Computed values

* AlTe [Fm-3m]: PET-OMat-S (machine-learned potential) bulk modulus K 53 GPa
* rhombohedral Nb3Ru4Ga intermetallic [R-3m, No. 166], neutral niobium antisite on the gallium site, 32-site supercell: HSE density of states N(E) averaged over approximately EF ± 0.4 eV 0.563 states/eV per atom
* hexagonal indium gallium sulfide InGaS3 [P6_1, No. 169], ruthenium-for-indium substitution, site fraction 1/6: HSE (remark: doubtful: the run may have ended in a false, metastable or unconverged electronic or spin state) computed maximum gap around the Fermi energy 0.255 eV, computed occupied-unoccupied gap 0.000 eV, net spin magnetic moment per cell 0.500 μ_B, maximum local spin moment 0.376 μ_B [measured: undoped InGaS3 (P61): band gap = 2.73 eV (imaging spectroscopic ellipsometry)]
* monoclinic AlPS4 [C2/m, No. 12], neutral missing sulfur atom (1-fold site), 48-atom host supercell, chemical potentials taken from the elemental phases: rVV10 ΔEf 1.80 eV
* tetragonal Cd7Se5Te2 [I-4m2, No. 119], neutral missing tellurium atom, 28-site supercell: r²SCAN average outward breathing displacement of the defect's nearest neighbours -0.372 angstrom, greatest distance moved by any host atom 1.115 angstrom
* CdO [Pm-3n], (110) surface, 8.8 Å film: HSE CBM depth below vacuum 4.32 eV
* trigonal ordered Cd0.5Hg0.5S0.5Se0.5 [P3m1, No. 156], aluminum-for-mercury substitution (next to 1 S and 3 Se), Al doping level: 12.5%: r²SCAN computed maximum gap around the Fermi energy 0.440 eV, computed occupied-unoccupied gap 0.000 eV
* Pd2AuIn [P4/mmm], neutral Au vacancy, 32-atom cell: GGA-PBEsol density of states N(E) averaged over approximately EF ± 0.4 eV 0.269 states/eV per atom
* rhombohedral cesium thallium oxide CsTlO2 [R-3m, No. 166]: revTPSS CBM effective mass 0.28 m0
* monoclinic ordered Sn0.75Ge0.25SSe [P2/m, No. 10], chlorine-for-sulfur substitution (next to 3 Sn), site fraction 1/8: DFT-LDA computed maximum gap around the Fermi energy 0.288 eV, computed occupied-unoccupied gap 0.000 eV
* In2GaP2Sb [I-4m2]: PET-MAD-S 1.6+D3(BJ) (machine-learned potential) formation enthalpy -0.27 eV per atom
* orthorhombic Pd2Ni3GeSi3 [Amm2, No. 38], (010) surface, film thickness 10.7 Å: HSEsol electron work function 4.85 eV
* monoclinic titanium molybdenum nitride Ti3MoN2 [C2/m, No. 12], (100) surface, film thickness 4.2 Å: GGA-PBEsol density of states N(E) averaged over approximately EF ± 0.2 eV 1.005 states/eV per atom
* monoclinic ordered ZrMo0.25W0.75Si [C2/m, No. 12]: GGA-PBEsol (remark: doubtful: the cell and its end members may not have kept one structure) ZrMoSi–ZrWSi mixing energy (I4/mmm endmembers as reference) -0.207 meV/atom
* Cr3Al4 [I4/mmm], (100) surface, 7.5 Å film: optB86b-vdW (remark: doubtful) electron work function 4.12 eV
* cubic SrYIr4 intermetallic [F-43m, No. 216], neutral yttrium antisite on the iridium site, 24-atom host supercell, chemical potentials taken from the elemental phases: vdW-DF3-opt1 ΔEf 1.15 eV
* tetragonal silver antimonide Ag8Sb [I4/mmm, No. 139], (100) surface, film thickness 17.4 Å: HSE (remark: doubtful: it includes the strain energy of another functional's geometry) surface energy γ 0.85 J/m^2
* tetragonal AuAg3 intermetallic [I4/mmm, No. 139], indium-for-gold substitution, site fraction 1/8: GGA-PBEsol (remark: doubtful) substitution energy -0.18 eV
* hexagonal chromium nitride CrN2 [P-6m2, No. 187], (11-20) surface, film thickness 9.4 Å: PBEsol+U (remark: doubtful: it includes the strain energy of another functional's geometry) surface energy γ 1.95 J/m^2
* tetragonal K2SCl4Br2 [I4/m, No. 87], (101) surface, film thickness 17.0 Å: HSEsol CBM depth below vacuum 4.04 eV
* hexagonal La3Rh2AgIn3 intermetallic [P-62m, No. 189], (10-10) surface, film thickness 19.6 Å: HSE density of states N(E) averaged over approximately EF ± 0.2 eV 0.490 states/eV per atom
* monoclinic Sc2Bi3SbTe9 [Cm, No. 8]: MACE-MPA-0+D3(BJ) (machine-learned potential) formation enthalpy -0.54 eV per atom
* trigonal Mg2Ti4CN [P-3m1, No. 164]: HSE (remark: doubtful: it includes the strain energy of another functional's geometry) formation enthalpy -0.78 eV per atom
* orthorhombic Ag3PTe4 [Pmn2_1, No. 31]: HSE formation enthalpy -0.07 eV per atom